Computed values

Compound & Symmetry & System & Method & Mean atomic volume [Å³/atom] & expt. \\
\hline
ZrTiTe4 & P2/m & - & rVV10 & 29.7 & - \\
fct iron platinum & - & at 6 GPa & OFR2 & 13.2 & FePt (P4/mmm) at ambient pressure: volume = 13.70 Å³/atom (diffraction) \\